Simulation summary

At the HSEsol level, ordered Ga₀.₇₅Al₀.₂₅As (R3m) shows a calculated smallest direct gap of 1.498 eV. Measurements on Ga0.75Al0.25As (alloy, F-43m) find a band gap of 1.81 eV (film, 300 K, direct, reflectivity).

According to PBE, rhombohedral KAsF₆ (+1.5% uniaxial strain along [11-20]) has a calculated smallest direct gap of 4.846 eV.

According to RPBE, Ba₂HfPbO₆ (P4/mmm) (+3% uniaxial strain along [100]) has a calculated smallest direct gap of 0.528 eV.

At the PBE0@PBE level, CdZn5O6 (P3m1) shows a calculated smallest direct gap of 2.396 eV.

At the revPBE level, a two-dimensional (2D) nanosheet of Bi₂S₃ shows a calculated smallest direct gap of 1.540 eV.

According to LDA, MgIn₂GeO₆ (P6̄m2) (at 8 GPa) has a calculated smallest direct gap of 0.574 eV.

At the PBE+D3(BJ) level, Ba₃SnS₅ (I4/mcm) (+2% biaxial strain in the (001) plane) shows a calculated smallest direct gap of 1.526 eV.

At the r2SCAN+D3(BJ)-ATM level, SrCaTi₂O₆ (I4̄2m) shows a calculated smallest direct gap of 2.627 eV.

At the GW (G0W0@PBE) level, InAlN2 (P3m1) (+2% biaxial strain in the (11-20) plane) shows a calculated smallest direct gap of 1.561 eV. Experiment gives Al0.5In0.5N (alloy, wurtzite, P63mc) an optical gap of 2.56 eV (film, sputtered on sapphire, degenerate n-type 10^20-10^21 cm-3, Burstein-Moss shifted).

At the HSE06+D3(BJ)-ATM level, LuSiGeNbO8 (I-4m2) shows a calculated smallest direct gap of 4.617 eV.

At the r2SCAN0 level, beta-CuBr (P6₃mc) shows a calculated smallest direct gap of 3.120 eV. Experiment gives CuBr (zincblende, F-43m) a band gap of 3.1 eV.

At the HSEsol level, ordered WSe₁.₂₅Te₀.₇₅ (Pm) shows a calculated smallest direct gap of 1.391 eV.

According to PBE0@PBE, HfSiC₂ (P3m1) has a calculated smallest direct gap of 2.284 eV.

At the GLLB-SC level, SrTiO₃ (P4mm) shows a calculated smallest direct gap of 4.340 eV. Measurements on SrTiO3 (cubic perovskite, Pm-3m) find a smallest direct gap of 3.77 eV (single crystal, 300 K, spectroscopic ellipsometry).

According to HSE06, ordered Cd₀.₅Hg₀.₅Te (Pmn2₁) has a calculated smallest direct gap of 0.382 eV.

According to optB88-vdW, Al2AsSb (R3m) has a calculated smallest direct gap of 0.449 eV.

According to LDA, MgSnO₂ (P4mm) has a calculated smallest direct gap of 1.885 eV.

At the PBE level, Rb₃TaO₈ (I4̄2m) shows a calculated smallest direct gap of 3.397 eV.

According to HSE06@PBE, ordered Sn₀.₁₂₅Si₀.₈₇₅C (P3m1) (+3% uniaxial strain along [11-20], other dimensions held) has a calculated smallest direct gap of 3.284 eV.

At the r2SCANh level, LiTaF₃ (R3̄) shows a calculated smallest direct gap of 0.585 eV.

According to BLYP, Cs₂LiLaF₆ (Fm3̄m) has a calculated smallest direct gap of 6.377 eV.

At the HSE06@PBE level, lanarkite-type Pb₂MoO₅ (+2% uniaxial strain along [010], other dimensions held) shows a calculated smallest direct gap of 4.316 eV.

At the HSE06 level, CsCl-type TlBr (Pm3̄m) shows a calculated smallest direct gap of 2.736 eV. When TlBr (Pm-3m) is measured, the smallest direct gap is 3.05 eV (optical).

According to PBE+D3(BJ), HfPtS₄ (P2/m) (+0.8% biaxial strain in the (001) plane) has a calculated smallest direct gap of 0.930 eV.

According to r2SCAN, Sn₂CSe₆ (C222) (remark: doubtful: the gap is so narrow that the bands may be crossed or inverted) has a calculated smallest direct gap of 0.040 eV.

At the PBEsol level, CsNaPb₂Br₆ (P4/mmm) (at 3 GPa) shows a calculated smallest direct gap of 1.262 eV.

According to LDA, cubic CsPbF3 (Pm-3m) (-1% uniaxial strain along [111]) has a calculated smallest direct gap of 2.150 eV.

At the HSE06@PBE level, anti-K2NiF4-type Sr₄Sb₂O shows a calculated smallest direct gap of 1.818 eV.

At the r2SCAN level, TaVNb2O10 (P1) (-4.5% biaxial strain in the (010) plane, other dimensions held) shows a calculated smallest direct gap of 2.132 eV.

According to PBE+D3(BJ), As₂O₃ (Pccn) has a calculated smallest direct gap of 2.972 eV. Measurements on As2O3 (monoclinic, P21/c) find a band gap of 4.0 eV.

At the GW (G0W0@PBE) level, zinc-blende ZnS (+0.8% uniaxial strain along [001]) shows a calculated smallest direct gap of 3.103 eV. Experimentally, unstrained ZnS (cubic, F-43m) has a band gap of 3.68 eV (298 K).

At the HSE06@PBE level, 4H-SiC (P63mc) (at 12 GPa, started as P63mc (form 1)) shows a calculated smallest direct gap of 4.451 eV. In experiments on SiC (3C, F-43m) at ambient pressure, the smallest direct gap is 6.0 eV (298 K).